InGaSeTe in #160, -1% (0001) biaxial strain / DFT (LDA) / elastic strain energy: 1.433 meV/atom / average in-plane normal stress (+ tensile, − compressive): -0.813 GPa
AuBiF4 in #65 / DFT (LDA) (remark: doubtful: it relaxed to a cell whose proportions differ from the given one's by over 8%) / theoretical minimum vertical band gap: 0.212 eV
AgCu2VO4 in C2/c / PBE+U / maximum site-projected spin moment: 0.000 Bohr magnetons
ZrWS4 in #10, pressure: 1 GPa / DFT (LDA) / theoretical E_gap: 0.0 eV
LiCa2LaTi4O12 in #139, pressure: 4 GPa / WC / theoretical E_gap: 2.0 eV
Mo3ReS8 in Pmm2 / PBE+D3(BJ) / lattice parameter a: 3.134 Å / cell length b: 12.05 Å / cell length c: 5.451 Å / crystallographic density Dx: 5.894 g/cc / nearest-neighbor distance averaged over all atoms: 2.392 Å
Ge2P2Te, sheet / DFT-PBEsol / lattice parameter a: 3.600 Å / nearest-neighbor distance averaged over all atoms: 2.422 Å / thickness between the outermost atoms: 7.668 Å
YSc2N3 in #164, +2% [0001] uniaxial strain / DFT-PBE / lattice parameter a: 3.279 Å / cell length c: 8.213 Å / crystallographic density Dx: 4.796 g/cc / nearest-neighbor distance averaged over all atoms: 2.321 Å / shortest Y–neighbor distance in the first coordination shell: 2.400 Å / largest Y–ligand distance in the first coordination shell: 2.400 Å
ReSTe in #187 / PBE+D3(BJ) / magnetic moment per atom: 0.1 Bohr magnetons per atom
Hg2Zn2S3Te in #156, in the unit cell of Cd2Zn2S3Te / DFT-PBE / nearest-neighbor distance averaged over all atoms: 2.485 Å / mean bond length between the Hg site and its 4 nearest neighbours: 2.640 Å
CdI2-type MgCl2 / DFT-PBEsol / conduction-band effective mass: 0.37 m_e
BiSb3Se3Te3, 2D sheet / DFT-PBEsol / lattice parameter a: 4.137 Å / cell length b: 7.168 Å / nearest-neighbor distance averaged over all atoms: 2.852 Å / thickness between the outermost atoms: 7.344 Å
Cd3HgZnSe5 in #8 / DFT-PBEsol / mean atomic volume: 27 Å³ per atom
Al4Br7 in R-3m / PET-MAD-S 1.6 (machine-learned potential) / lowest optical-branch frequency at the BZ center (negative for an imaginary mode): -47.66 cm-1
GeScSb3S7 in #156 / DFT-PBEsol / theoretical E_gap: 0.6 eV
CaZrO3 in P4mm / SevenNet-0 (machine-learned potential) / enthalpy of formation: -3.2 eV per atom; vs lab value: CaZrO3 (Pnma): formation enthalpy -1767 kJ/mol (298 K, Kubaschewski's thermochemical tables)
Sr2CdInBi4 in #119 / DFT-PBE / enthalpy of formation: -0.4 eV per atom
Ba2ZrTiO6 in #123 / DFT-PBE / lattice parameter a: 4.147 Å / cell length c: 8.223 Å / crystallographic density Dx: 5.984 g/cc / nearest-neighbor distance averaged over all atoms: 2.196 Å
SnSi3Ge4 in #25 / DFT-PBE / mean atomic volume: 24 Å³ per atom
FePtNi2 in #51 / EAM (force field) / mean atomic volume: 12 Å³ per atom
Sn2WMoS8 in #25 / optB88-vdW / DOS near EF (about ±0.4 eV): 0.330 states/eV per atom
HfGeTa2O8 in #25 / r2SCANh / theoretical minimum vertical band gap: 2.140 eV
Ti2TaNbCo8 in R3m, +3% uniaxial strain along [11-20] / DFT (r2SCAN) / DOS near EF (about ±0.4 eV): 1.327 states/eV per atom
antiperovskite Ti3TlC / rSCAN / mean atomic volume: 15 Å³ per atom
B2 HfPt / DFT-PBE / stiffness matrix element C44: 49.83 GPa / Voigt-Reuss-Hill Poisson ratio ν_VRH: 0.415 / longitudinal wave speed cL in a polycrystal: 3.706 km/s / polycrystalline shear wave velocity: 1.412 km/s / Debye temperature ΘD from the average sound velocity: 180.3 K
GeBiSbTe4 in R3m, +2% biaxial strain in the (0001) plane / rev-vdW-DF2 / mean atomic volume: 32 Å³ per atom
HfTi2Ta3N6 in Pmm2, +1.5% uniaxial strain along [001], other dimensions held / DFT (r2SCAN) / DOS near EF (about ±0.4 eV): 0.386 states/eV per atom / elastic strain energy: 3.624 meV/atom / applied uniaxial stress (σ > 0 for tension): 6.782 GPa
YSc2AlN4 in I4/mmm / PET-OMat-S (machine-learned potential) / mean atomic volume: 12 Å³ per atom
Al in #225, +1% (001) biaxial strain / DFT-PBEsol / mean atomic volume: 16 Å³ per atom; vs lab value: unstrained Al (Fm-3m): volume 16.60 Å³/atom (diffraction)
TlBiS2 in R-3m, at 1 GPa / HSE06@PBE / theoretical minimum vertical band gap: 0.787 eV; vs lab value: TlBiS2 (R-3m) at ambient pressure: band gap 0.4 eV
TiWAl6 in #12 / DFT (r2SCAN) / mean atomic volume: 15 Å³ per atom
PbInNH2 in P-6m2 / TPSS (remark: doubtful: it includes the strain energy of another functional's geometry) / enthalpy of formation: 0.6 eV per atom